Sc2InP3 [P-6m2] by MS2 => N(E) within ~0.2 eV of EF 0.172 states/eV per atom
CuZnO2 [#99] by rVV10 => N(E) within ~0.2 eV of EF 0.239 states/eV per atom, mean Fermi speed 5.122 10⁵ m/s
ordered Pt2In0.5Ga0.5 [#187] by PBE => N(E) within ~0.2 eV of EF 0.283 states/eV per atom
KIn2CSb [#99], biaxial ε∥ = -1.5%, (001) plane by r2SCAN (remark: doubtful) => N(E) within ~0.2 eV of EF 0.259 states/eV per atom
VMoN2 [P-3m1], +3% uniaxial strain along [0001] by r2SCAN => N(E) within ~0.2 eV of EF 0.492 states/eV per atom, mean Fermi speed 4.914 10⁵ m/s, energy difference ΔE with respect to the unstrained lattice 18.32 meV/atom, uniaxial normal stress (compression negative) 21.19 GPa
Au3In2Ag [#12] by PBEsol => N(E) within ~0.2 eV of EF 0.265 states/eV per atom
hexagonal Ni2In [P63/mmc] by PW91 (remark: doubtful) => N(E) within ~0.2 eV of EF 0.654 states/eV per atom
Sb2GaP3 [Imm2], on the lattice of In2GaP3 by PBEsol => N(E) within ~0.2 eV of EF 0.543 states/eV per atom
Lu2SbBi [#166] by SCAN => N(E) within ~0.2 eV of EF 0.140 states/eV per atom
GeSn4C [#156] by PBEsol => N(E) within ~0.2 eV of EF 0.391 states/eV per atom
CoCu2Al [P4/mmm], on the lattice of RuCu2Al by PBE => N(E) within ~0.2 eV of EF 0.963 states/eV per atom, mean Fermi speed 2.542 10⁵ m/s, spin polarisation in the vicinity of the Fermi level -61.69 %, largest local magnetic moment (spin contribution) 1.426 μ_B
HfSi2C2Sn [#44] by r2SCAN+rVV10 => N(E) within ~0.2 eV of EF 0.162 states/eV per atom
ScTaNb2Mn2 [#44], -3% (001) biaxial strain, out-of-plane dimension fixed by PBE => N(E) within ~0.2 eV of EF 0.699 states/eV per atom
TaVH [#8], biaxial ε∥ = -1%, (001) plane by r2SCAN => N(E) within ~0.2 eV of EF 0.585 states/eV per atom, mean Fermi speed 4.642 10⁵ m/s
Re3B [Cmcm] by AM05 => N(E) within ~0.2 eV of EF 0.557 states/eV per atom
Co4N [#221] by PBE => N(E) within ~0.2 eV of EF 1.349 states/eV per atom, spin polarisation in the vicinity of the Fermi level -80.90 %, largest local magnetic moment (spin contribution) 1.930 μ_B [expt.: Co4N (Pm-3m): ordered moment = 1.48 μB (film, for Co, 300 K, XMCD)]